LiAgSiS3 (P21/c), P on S's site by the study of a defect (r2SCAN+rVV10, against HSE06's band edges, with one trapped carrier's self-interaction removed) => E<sub>peak</sub> of the acceptor emission 2.10 eV, mid-gap defect formation energy in the most favourable chemical-potential limit 1.03 eV
Ag5AlSn2 (Pmm2) by r²SCAN => net magnetic moment μ 0.00 μB/atom
triclinic Na<sub>2</sub>ZrSn<sub>2</sub>O<sub>7</sub> (P-1) by HSE06 => calculated min. direct gap 4.64 eV
tetragonal HfCuSb<sub>2</sub> (I-42d), (111) face by r2SCAN+rVV10 (remark: perhaps lowered by a distortion) => specific surface energy 0.15 J/m²
Zr2Se3S3 (Pm) by r²SCAN => calculated E<sub>gap</sub> 0.96 eV
Rb3Li2GaMo4O16 (I-42d) by r2SCAN+U => G 14 GPa, tensile modulus 36 GPa
rhombohedral Nb<sub>2</sub>Ni<sub>3</sub>Si (R-3m) by r²SCAN => bulk modulus B 224 GPa
tetragonal PdCu<sub>3</sub>Sb (P4/nmm), (001) face, slab: large by RPBE (remark: relaxed again to a c axis 6% longer than its try's) => DFT (RPBE) adsorption energy for S* 0.31 eV
orthorhombic KCuZnTiS<sub>4</sub> (Ama2) by r²SCAN => net magnetic moment μ 0.00 μB/atom
orthorhombic Ta<sub>3</sub>Ir<sub>12</sub>Ge<sub>2</sub> (C222) by r²SCAN => density 19.30 g/cm3, E<sub>compound</sub> − E<sub>competing</sub> phases 62 meV per atom, cohesive energy (E<sub>coh</sub>) 7.44 eV per atom, Fermi-level density of states 0.42 per eV per atom
monoclinic Gd<sub>3</sub>Bi<sub>2</sub>O<sub>8</sub> (Cm) by r²SCAN (remark: the magnetic order is undecided) => net magnetic moment μ 0.00 μB/atom
rhombohedral KYS<sub>2</sub> (R-3m) by r2SCAN+rVV10, without spin-orbit coupling, averaged at 300 K, over all directions => ⟨m<sub>h</sub>*⟩ 0.88 m_0
Cu3PO4 (Pmn21) by r2SCAN+U+rVV10 => density 5.45 g/cm3, E<sub>compound</sub> − E<sub>competing</sub> phases 46 meV per atom
hexagonal La<sub>5</sub>Co<sub>12</sub>Al<sub>54</sub> (P6/mmm), (10-10) face, nonmagnetic calculation by r²SCAN => specific surface energy 1.47 J/m²
cubic Zr<sub>7</sub>N<sub>8</sub> (Fm-3m) by PBEsol => volume 12.4 Å³/atom
rhombohedral Pt<sub>8</sub>Pb (R-3m) by r²SCAN => density 20.23 g/cm3, E<sub>compound</sub> − E<sub>competing</sub> phases 58 meV per atom, cohesive energy (E<sub>coh</sub>) 5.37 eV per atom, Fermi-level density of states 1.33 per eV per atom
hexagonal IrPt<sub>3</sub>Si<sub>2</sub> (P-62m), (10-11) face by r²SCAN => specific surface energy 1.53 J/m²
cubic La<sub>3</sub>Ni<sub>7</sub>Ge (Pn-3m) by r²SCAN => density 8.21 g/cm3, E<sub>compound</sub> − E<sub>competing</sub> phases 75 meV per atom, cohesive energy (E<sub>coh</sub>) 4.71 eV per atom, Fermi-level density of states 0.46 per eV per atom
orthorhombic Hf<sub>4</sub>Ti<sub>2</sub>TlPbB<sub>10</sub> (Pmn2<sub>1</sub>) by r²SCAN => bulk modulus B 171 GPa
monoclinic Ba<sub>2</sub>Cu<sub>2</sub>HfTe<sub>5</sub> (C2/m), (10-1) face by r²SCAN => specific surface energy 0.17 J/m²
Nb6Co3NiSi2 (R-3m) by r²SCAN => bulk modulus B 201 GPa
orthorhombic ordered Sn<sub>0.5</sub>Ge<sub>0.5</sub>Te (Pmc2<sub>1</sub>) by r2SCAN+rVV10, with faces that a learned potential relaxed and DFT didn't => energy of formation of a 5 nm nanocrystal based on surface slabs optimised with an ML potential instead of DFT -0.035 eV per atom
triclinic SrPbIn<sub>2</sub>Ge<sub>8</sub>N<sub>14</sub> (P1) by r²SCAN => net magnetic moment μ 0.00 μB/atom
triclinic KTl<sub>3</sub>Cr<sub>2</sub>V<sub>2</sub>Cl<sub>10</sub>F<sub>2</sub> (P1), (2-10) face by r²SCAN => specific surface energy 0.14 J/m²
tetragonal GaSnTaO<sub>6</sub> (P4<sub>2</sub>nm) by r2SCAN0 => net magnetic moment μ 0.00 μB/atom
KCu3Ni3Sc(P2O7)4 (P2) by r2SCAN+U => density 3.91 g/cm3, E<sub>compound</sub> − E<sub>competing</sub> phases 50 meV per atom
PuBO₃ (R-3c) by r²SCAN => G 33 GPa, tensile modulus 90 GPa
TaNiB2 (I41/amd) by r²SCAN => volume 9.4 Å³/atom; vs observed: TaNiB2 (Pnma): volume = 9.58 Å³/atom (diffraction)
Sr2NiBi (Pnma), (001) surface by PBEsol => work function Φ 2.44 eV
hexagonal K<sub>2</sub>MgSn (P6<sub>3</sub>/m) by r²SCAN (remark: the magnetic order is undecided) => net magnetic moment μ 0.03 μB/atom
monoclinic LiZn<sub>2</sub>BO<sub>4</sub> (Pc) by r²SCAN => density 4.70 g/cm3, E<sub>compound</sub> − E<sub>competing</sub> phases 26 meV per atom, cohesive energy (E<sub>coh</sub>) 4.81 eV per atom
triclinic P<sub>2</sub>S<sub>7</sub> (P-1) by G0W0@r2SCAN => calculated direct QP gap (G₀W₀+SOC) 3.49 eV, calculated offset of the smallest direct gap above the band gap in G0W0 with SOC 0.09 eV